Computed values

## Hf2MoN (Immm)
r2SCAN meta-GGA results
lowest optical phonon at the zone centre (negative if imaginary): 108.6 cm⁻¹

## IrAg7 (Fm-3m, No. 225), -1.5% biaxial strain in the (001) plane
HSE06 hybrid DFT results
lowest optical phonon at the zone centre (negative if imaginary): 69.54 cm⁻¹

## Mn3Sn (Pm-3m, No. 221)
HSE06 hybrid DFT results
remark: not the ground state
lowest optical phonon at the zone centre (negative if imaginary): 138.8 cm⁻¹

## Hg2GeSiAs4 (I-4), +2% uniaxial strain along [001], other dimensions held
SOGGA results
lowest optical phonon at the zone centre (negative if imaginary): 25.53 cm⁻¹

## CdZn2Te3 (P3m1, No. 156)
r2SCAN meta-GGA results
lowest optical phonon at the zone centre (negative if imaginary): 31.46 cm⁻¹

## ScTaN2O (Pmc21, No. 26)
PET-OMat-S (machine-learned potential) results
lowest optical phonon at the zone centre (negative if imaginary): 96.86 cm⁻¹

## Sr2PdCu (R3m)
WC results
lowest optical phonon at the zone centre (negative if imaginary): 74.71 cm⁻¹

## In4GaN5 (I-4, No. 82)
PET-OMat-S (machine-learned potential) results
lowest optical phonon at the zone centre (negative if imaginary): 119.2 cm⁻¹
mean lattice thermal conductivity at 300 K: 50.47 W/(m K)
lattice thermal conductivity across the c axis at 300 K: 50.69 W/(m K)
lattice thermal conductivity along the c axis at 300 K: 50.03 W/(m K)
mean lattice thermal conductivity at 300 K with a single isotope of each element: 51.17 W/(m K)
observed: In0.80Ga0.20N (alloy, P63mc): thermal conductivity 5.3 W/(m K) (film, 723 nm, 295 K, time-domain thermoreflectance), thermal conductivity 5.1 W/(m K) (film, 302 nm, 295 K, time-domain thermoreflectance)

## CaPd2Sn (R-3m, No. 166), +4.5% uniaxial strain along [1-100], other dimensions held
PET-OMat-S (machine-learned potential) results
lowest optical phonon at the zone centre (negative if imaginary): 68.47 cm⁻¹

## Zr2WNi (P4/mmm, No. 123)
DFT (PBEsol) results
lowest optical phonon at the zone centre (negative if imaginary): 112.3 cm⁻¹

## NaLaVO4 (P4/nmm, No. 129)
DFT (PBEsol) results
remark: not the ground state
lowest optical phonon at the zone centre (negative if imaginary): 69.87 cm⁻¹

## Mg4RhAg (P4/mmm, No. 123), at 3 GPa
r2SCAN meta-GGA results
lowest optical phonon at the zone centre (negative if imaginary): 73.98 cm⁻¹

## Ag2CdGeTe2Se2 (C2, No. 5), -0.75% biaxial strain in the (100) plane
PET-OMAD-S (machine-learned potential) results
lowest optical phonon at the zone centre (negative if imaginary): 25.07 cm⁻¹

## NbWSe2Te2 (P3m1, No. 156)
rev-vdW-DF2 results
lowest optical phonon at the zone centre (negative if imaginary): 17.92 cm⁻¹

## Sr2PdPtGe6 (Amm2, No. 38)
PET-OMAD-S (machine-learned potential) results
lowest optical phonon at the zone centre (negative if imaginary): 46.30 cm⁻¹

## NiCuIn (F-43m, No. 216)
optB88-vdW results
lowest optical phonon at the zone centre (negative if imaginary): 155.2 cm⁻¹

## BaBiO2I (I4mm, No. 107)
r2SCAN meta-GGA results
lowest optical phonon at the zone centre (negative if imaginary): 52.70 cm⁻¹
mean electronic relative permittivity: 5.096
long-wavelength refractive index (mean over directions): 2.257
birefringence (extraordinary less ordinary index): -0.235

## Cu2GeO3 (Cc, No. 9)
r2SCAN meta-GGA results
lowest optical phonon at the zone centre (negative if imaginary): 61.13 cm⁻¹

## trichromium silicide (Pm-3n, No. 223), -3.6% biaxial strain in the (001) plane, other dimensions held
HSE06 hybrid DFT results
lowest optical phonon at the zone centre (negative if imaginary): 240.0 cm⁻¹

## Sr4CdHgAs4 (Cm, No. 8), +0.5% biaxial strain in the (001) plane
PET-OMat-S (machine-learned potential) results
lowest optical phonon at the zone centre (negative if imaginary): 43.89 cm⁻¹

## Zn2Si (R-3m, No. 166)
MACE-MPA-0 (machine-learned potential) results
lowest optical phonon at the zone centre (negative if imaginary): -40.92 cm⁻¹

## C2HgN2S2 (P21/c, No. 14)
PET-MAD-S 1.6+D3(BJ) (machine-learned potential) results
lowest optical phonon at the zone centre (negative if imaginary): 23.81 cm⁻¹

## Bi2S2Se (R-3m, No. 166)
PET-MAD-S 1.6+D3(BJ) (machine-learned potential) results
lowest optical phonon at the zone centre (negative if imaginary): 40.90 cm⁻¹

## La2ScInO (P4/mmm, No. 123)
MACE-MPA-0 (machine-learned potential) results
lowest optical phonon at the zone centre (negative if imaginary): 60.41 cm⁻¹